DFT results

PET-MAD-S 1.6 (machine-learned potential) predicts that Ga$_{6}$AsSb$_{5}$ [Cm, no. 8] (remark: without LO-TO splitting) has a highest optical phonon frequency at Γ of 238 1/cm.
MACE-MPA-0 (machine-learned potential) predicts that Hg4SSeTe2 [P3m1, No. 156] (remark: without LO-TO splitting) has a highest optical phonon frequency at Γ of 222 1/cm.
SevenNet-l3i5 (machine-learned potential) gives In$_{2}$GaAs$_{3}$ [Imm2, no. 44] (+2% (001) biaxial strain) (remark: without LO-TO splitting) a highest optical phonon frequency at Γ of 217 1/cm.
PBE+D3(BJ) predicts that wurtzite HgTe (remark: without LO-TO splitting) has a highest optical phonon frequency at Γ of 136 1/cm. When HgTe (zinc blende, F-43m) is measured, the highest zone-centre phonon is 116 cm⁻¹ (film, 1.5 K, resonant Raman scattering).
DFT (PBEsol) gives Mg$_{2}$STe [P3m1, no. 156] (remark: without LO-TO splitting) a highest optical phonon frequency at Γ of 362 1/cm.
DFT-LDA predicts that GaBNSb [P$\bar{6}$m2, no. 187] (remark: without LO-TO splitting) has a highest optical phonon frequency at Γ of 911 1/cm.
PET-OMAD-S (machine-learned potential) gives Hf$_{2}$ZrTi$_{2}$N$_{5}$ [Imm2, no. 44] (remark: without LO-TO splitting) a highest optical phonon frequency at Γ of 575 1/cm.
DFT (PBEsol) gives TaVW2 [Pmmm] (remark: without LO-TO splitting) a highest optical phonon frequency at Γ of 290 1/cm.
PBE+D3(BJ) gives lithium tetrabromogallate [Cmmm, orthorhombic] (same cell size and shape as LiAlBr4) (remark: without LO-TO splitting) a highest optical phonon frequency at Γ of 367 1/cm.
PET-MAD-S 1.6 (machine-learned potential) predicts that PtPdF$_{8}$ [C2, no. 5] (remark: without LO-TO splitting) has a highest optical phonon frequency at Γ of 659 1/cm.
MACE-MPA-0 (machine-learned potential) predicts that MgZnSe$_{2}$ [P3m1, no. 156] (remark: without LO-TO splitting) has a highest optical phonon frequency at Γ of 306 1/cm.
PET-MAD-S 1.6 (machine-learned potential) predicts that HfTiMo$_{2}$S$_{8}$ [C2/m, no. 12] (remark: without LO-TO splitting) has a highest optical phonon frequency at Γ of 390 1/cm.
DFT (PBEsol) predicts that h-ScN [P63/mmc] (remark: without LO-TO splitting) has a highest optical phonon frequency at Γ of 503 1/cm. Experiment gives ScN (Fm-3m) a highest zone-centre phonon of 340.7 cm⁻¹ (film, spectroscopic ellipsometry).
DFT (PBEsol) predicts that BaBrI [F-43m] (at 8 GPa) (remark: without LO-TO splitting) has a highest optical phonon frequency at Γ of 140 1/cm.
PET-OMAD-S (machine-learned potential) predicts that AlInN$_{2}$ [P4/mmm, no. 123] (remark: without LO-TO splitting) has a highest optical phonon frequency at Γ of 655 1/cm.
PET-OMat-S (machine-learned potential) gives Mg$_{2}$CdZnO$_{4}$ [P3m1, no. 156] (remark: without LO-TO splitting) a highest optical phonon frequency at Γ of 604 1/cm.